Simulation summary

La5As4P (R-3m) by r2SCAN → volume 29 Å³/atom
monoclinic Au6In5 (C2/m), uniaxial [100] strain of -3% by HSE06 → volume 21 Å³/atom
triclinic C16H30Si2 (P-1) by r²SCAN+D3(BJ) (remark: doubtful: two programs disagree under rVV10) → volume 9 Å³/atom [observed: volume 9.78 Å³/atom (178 K, diffraction)]
triclinic KSeO4 (P-1), uniaxial [100] strain of +1.5% by HSE06 → computed band gap 5.7 eV
monoclinic CuAgAl2S3Te (Cm) by sX-LDA → computed band gap 1.6 eV
monoclinic AuAg2Bi4 (C2/m) by HSE06 → computed band gap 0.0 eV
CrCl6 (P-31m) by LDA → computed band gap 0.0 eV
SbAsTe3 (Pm), Pm order with 50% unlike pairs by r2SCAN → density 5.817 g/cm³, mean distance to the nearest neighbour 2.853 Å